Calculated properties

Calculations on ceria (CeO₂) (uniaxial strain ε = +1% along [110]) with DFT-HSE06 yield a theoretical smallest valence-to-conduction band gap at the same k-point of 3.611 eV. Measurements on unstrained CeO2 (cubic fluorite, Fm-3m) find a smallest direct gap of 3.27 eV (powder, UV-vis absorption).
Calculations on BaSrZrTiO6 [Pmm2] with DFT-HSE06 yield a theoretical smallest valence-to-conduction band gap at the same k-point of 4.047 eV.
Calculations on InGaN2 [R3m] (+1% uniaxial strain along [0001]) with PW91 yield a theoretical smallest valence-to-conduction band gap at the same k-point of 0.270 eV. Measurements on In0.5Ga0.5N (alloy, wurtzite, P63mc) find a band gap of 1.75 eV (film, 295 K, optical absorption).
Calculations on GeSiO₄ [No. 44] (at 7.5 GPa) with HSE06@PBE yield a theoretical smallest valence-to-conduction band gap at the same k-point of 6.251 eV.
Calculations on InGaAl₂P₄ [No. 160] with DFT-HSE06 yield a theoretical smallest valence-to-conduction band gap at the same k-point of 2.224 eV.
Calculations on B1 magnesium oxide (uniaxial strain ε = +2% along [111]) with GW (G0W0 from LDA) yield a theoretical smallest valence-to-conduction band gap at the same k-point of 7.261 eV. As measured, unstrained MgO (rock-salt, Fm-3m) has a band gap of 8.0 eV (approximate value).
With DFT-PBE, we obtain for Cs₂SnBr₃I₃ [No. 42] (+1.5% shear deformation between [001] and [010]) a theoretical smallest valence-to-conduction band gap at the same k-point of 0.324 eV. In experiments on unstrained Cs2SnBr3I3 (cubic, Fm-3m), the band gap is 1.43 eV.
With PBEsol+D3(BJ), we obtain for disilicon dinitride oxide [No. 36] (-2.4% (001) biaxial strain, out-of-plane dimension fixed) a theoretical smallest valence-to-conduction band gap at the same k-point of 5.523 eV.